1. PbSi5 in P3m1, #156, (11-20) face, 8.0 Å thick film: DFT (LDA) (remark: doubtful: it includes the strain energy of another functional's geometry) surface formation energy 1.2 J/m2
2. indium nitride in F-43m, #216, (110) face, 14.3 Å thick film: DFT-HSE06 calculated VBM–CBM gap 0.9 eV [lab value: bulk InN (zincblende, F-43m): band gap 0.61 eV (direct)]
3. As2CuY in P4/nmm, #129: DFT-PBEsol electronic density of states near the Fermi level (within about 0.4 eV) 0.248 states/eV per atom
4. Ag2As2Ba in I4/mmm, #139, (100) face, 4.5 Å thick film: DFT-PBEsol surface formation energy 0.7 J/m2
5. N2TaW in P-6m2, #187, neutral vacant W site (VW), relative to the pure elements, supercell of 36 atoms: DFT-PBEsol formation enthalpy -1.9 eV
6. TiPd3Si3Ge in Pm: DFT-PBEsol formation energy per atom -0.5 eV atom⁻¹
7. η-AuSn4 in Ccce, #68: DFT-PBEsol cell volume per atom 25 Å^3/atom [lab value: AuSn4 (Aea2): volume 24.84 Å³/atom (diffraction)]
8. Ge3Si7 in Imm2, #44: DFT-PBE unit-cell edge length a 3.933 Å, unit cell dimension b 19.64 Å, lattice constant c 5.550 Å
9. indium antimonide-I, (110) face, 9.4 Å thick film: DFT-PBE IP 4.6 eV [lab value: ionisation energy 4.77 eV (single crystal, (110) face, 300 K, p-type, 5e14 cm-3, photoelectric emission)]
10. tetragonal palladium(II) fluoride, (001) face, 6.9 Å thick film: DFT-PBEsol average nearest-neighbor distance ⟨dNN⟩ 2.023 Å, geometric slab thickness excluding atomic radii 4.986 Å, min. internuclear distance 1.991 Å
11. GeN4Si2 in Pm, #6: GFN1-xTB (tight binding) calculated VBM–CBM gap 3.7 eV
12. YInN2 in I41/amd, (001) surface, 7.0 Å film: DFT (LDA) (remark: doubtful: it includes the strain energy of another functional's geometry) surface formation energy 1.3 J/m2